Q: What does DFT-HSE06 give for orthorhombic ordered Zr0.5Ti0.5O2 in Pmn2_1, no. 31?
A: The calculated direct gap E_g,dir is 5.017 eV.
Experiment gives Zr0.5Ti0.5O2 (alloy, Pbcn) a band gap of 3.65 eV (diffuse reflectance at room temperature).